At the r2SCAN level, B3 BeS shows a band gap temperature coefficient near 300 K at fixed lattice (r2SCAN phonons) of -0.322 meV/K.
According to r2SCAN+U, Ni2Ge3O8 (C2/m) has a modulus of rigidity of 80 GPa and a tensile modulus of 207 GPa.
According to an independent-particle absorption spectrum (r2SCAN+rVV10, shifted to HSE06's gap), In4BaTe7 (Pmn21) has an absorption onset (α = 1 μm⁻¹) of 1.76 eV, a long-wavelength birefringence in the independent-particle approximation of 0.250, a spread of the absorption onset energy E_onset between polarisations of 0.31 eV, a zero-frequency IPA refractive index n(0) of 2.88, an independent-particle electronic dielectric constant of 8.32 and a maximum theoretical power conversion efficiency (PCE) of a solar absorber layer 50 nm thick of 13.0 %.
At the r2SCAN level, the Sc12C5S7 (131) surface (P2/m) shows a WF of 3.18 eV.
Measurements on CoSc3C4 (Immm) find a volume of 11.11 Å³/atom (293 K, diffraction). According to r2SCAN, CoSc3C4 (Immm) has a V/N of 11.0 A^3/atom.
According to r2SCAN+rVV10, Sc3O2S2 (R-3m) has a ρ of 3.73 g cm⁻³, an energy relative to the most stable decomposition products of 27 meV/atom, a cohesive energy Ec of 6.50 eV/atom and an electronic density of states at the Fermi level N(EF) of 0.42 per eV per atom.
According to r2SCAN+rVV10, ZnN2O2F4 (Pmmn) has an E_f of -1.21 eV/atom.
According to r2SCAN+rVV10, InAlN2 (Pna21) has a mean linear thermal expansion coefficient at 300 K within the full quasi-harmonic approximation (r2SCAN) of 3.6 ×10⁻⁶ K⁻¹, a degree of cancellation of the positive thermal expansivity contribution by negative-γ phonon modes at T = 300 K (r2SCAN with dispersion correction) of 0.00 % and a vdW-corrected r2SCAN thermoelastic relaxation strength at T = 300 K of 2.56 parts per thousand.